Simulation summary

MACE-MPA-0 (machine-learned potential) predicts that substitutional Te on the Cl site (Te_Cl) in ordered Cs0.5Rb0.5Cl [P4/mmm, No. 123] (1 in 16) has a substitution energy of 3.25 eV.
PBEsol predicts that ordered Na0.5Li0.5TaO3 [R3, No. 146] has a lattice parameter a of 5.344 Å, a c-axis length of 13.73 Å, a D_calc of 7.157 g/cm³, a mean distance to the closest neighbouring atom of 1.992 Å and a mean nearest-neighbour (NN) distance of tantalum for a coordination number of 6 of 1.987 Å.
HSE06@PBE predicts that a (100)-oriented surface of orthorhombic magnesium germanium nitride (13.9 Å film) has an ionization potential of 5.75 eV.
LDA gives a (110)-oriented surface of TiN (titanium(III) nitride) (10.3 Å film) a mean distance to the closest neighbouring atom of 2.030 Å, a separation of the film's two opposite outermost atomic planes of 8.791 Å and a separation of the closest pair of atoms of 1.962 Å.
PBE gives a (010)-oriented surface of ordered Sc0.75In0.25N [C2/m, No. 12] (6.4 Å film) a CBM depth below vacuum of 3.12 eV.
HSE06@PBE predicts that a (110)-oriented surface of anatase-type zirconium(IV) oxide (7.1 Å film) has a calculated lowest direct band-gap energy E_dir of 5.223 eV. Measurements on bulk ZrO2 (monoclinic, P21/c) find a smallest direct gap of 5.3 eV (electron energy loss spectroscopy).
LDA predicts that substitutional Bi on the Mg site (Bi_Mg) in KMgScN2 [P-4m2, No. 115] (1 in 8) (remark: doubtful: it includes the strain energy of another functional's geometry) has a substitution energy of 3.54 eV.
LDA gives Y3Au2 [P4/mbm, No. 127] (remark: doubtful: it includes the strain energy of another functional's geometry) an E_f of -0.74 eV per atom.
PBEsol predicts that ordered Cd0.75Zn0.25Te0.5Se0.5 [Cmm2, No. 35] has a mean atomic volume of 29.3 Å^3/atom.
r²SCAN predicts that a (11-20)-oriented surface of FeMnSSe [R3m, No. 160] (3.5 Å film) (remark: doubtful) has a WF of 4.89 eV.
PBEsol gives AlTaO4 (aluminum orthotantalate) [C2/m, No. 12] a calculated bandgap energy of 4.05 eV.
vdW-DF-C09 gives NiSi (nickel monosilicide) [Pmmn, No. 59] a DOS near E_F (about ±0.2 eV) of 0.273 states/eV per atom and a Fermi-surface average of v_F of 5.890 10⁵ m/s.
PBE predicts that ordered InP0.25As0.75 [Cmm2, No. 35] has a lattice parameter a of 8.680 Å, a b-axis length of 17.33 Å and a c-axis length of 6.127 Å.
PBE predicts that HfNbSe4 [P2/m, No. 10] has a DOS near E_F (about ±0.2 eV) of 0.422 states/eV per atom.
PBEsol predicts that the (101) surface of Ni2B [I4/mcm] (8.0 Å film) has a WF of 4.96 eV.
PBE predicts that a (110)-oriented surface of tetragonal tungsten silicide (11.3 Å film) (remark: doubtful: it includes the strain energy of another functional's geometry) has a specific surface energy of 2.27 J/m².
PBEsol gives NbV3O8 [C2/m, No. 12] a lattice parameter a of 9.206 Å, a b-axis length of 5.756 Å and a c-axis length of 4.616 Å.
r2SCAN0 gives InGaZnO4 (indium gallium zinc oxide) [R3m, No. 160] a calculated largest gap near E_F of 4.054 eV and a calculated HOMO-LUMO energy gap ΔE_HL of 4.054 eV. In the lab, InGaZnO4 (R-3m) shows a band gap of 3.27 eV (powder, optical gap).
revPBE predicts that a (11-20)-oriented surface of 2H-gallium monophosphide (11.6 Å film) has an ionization potential of 5.37 eV. Measurements on GaP (F-43m) find an ionisation energy of 6.05 eV.
PBEsol predicts that ordered Mg0.75Cd0.25O [Pm-3m, No. 221] has a G_H of 96.28 GPa, a VRH Young's modulus of 238.7 GPa, an energy relative to the composition-weighted average of CdO and MgO in their Fm-3m forms of 109.7 meV/atom, a Poisson's ratio (Voigt–Reuss–Hill average) of 0.239, a longitudinal wave velocity of the polycrystalline aggregate of 7.633 km/s and a transverse acoustic velocity v_T in polycrystalline form of 4.467 km/s.
PET-OMAD-S (machine-learned potential) predicts that substitutional Al on the Hg site (Al_Hg) in LaHg [P4/mmm, No. 123] (under +3% of biaxial strain in the (001) plane, 1 in 16) has a substitution energy of 0.52 eV.
SevenNet-l3i5+D3(BJ) (machine-learned potential) gives InGaAsSb [Pmm2] an E_f of -0.13 eV per atom.
PET-MAD-S 1.6 (machine-learned potential) gives a (11-20)-oriented surface of AlB2-type magnesium diboride [P6/mmm, No. 191] (6.2 Å film) a specific surface energy of 2.48 J/m².
r²SCAN predicts that ScBS2O [Cc, No. 9] has a mean atomic volume of 14.9 Å^3/atom.
PBE gives a neutral O vacancy (next to 1 Sn) in Ba3ZrSnO7 [I4mm] (24-atom cell, from the pure elements) an E_f of 4.32 eV.
PBEsol gives the (001) surface of B33 HfNi [Cmcm] (6.0 Å film) a specific surface energy of 2.30 J/m².
PET-OMAD-S (machine-learned potential) predicts that Al substituting for Ge in GeSb2Te4 [R-3m] (1 in 4) (remark: doubtful) has a substitution energy of -0.70 eV.
PBE gives a neutral Sb-on-Co antisite defect (Sb_Co) in half-Heusler ZrCoSb (24-atom cell, from the pure elements) (remark: doubtful: it includes the strain energy of another functional's geometry) an E_f of 8.09 eV.
r²SCAN predicts that a (100)-oriented surface of ordered Al0.5Ga0.5N [P-4m2, No. 115] (14.1 Å film) has a mean distance to the closest neighbouring atom of 1.884 Å, a separation of the film's two opposite outermost atomic planes of 12.59 Å and a separation of the closest pair of atoms of 1.784 Å.
PBEsol predicts that substitutional Sb on the Te site (Sb_Te) in cinnabar mercury(II) telluride (under +2.25% of biaxial strain in the (0001) plane, 1 in 12) has a substitution energy of 0.63 eV.
WC gives L12 AgAu3 [Pm-3m] an E_f of -0.05 eV per atom.
MACE-MPA-0 (machine-learned potential) predicts that a (010)-oriented surface of MoPAs [Cmc21, No. 36] (17.3 Å film) has a specific surface energy of 0.79 J/m².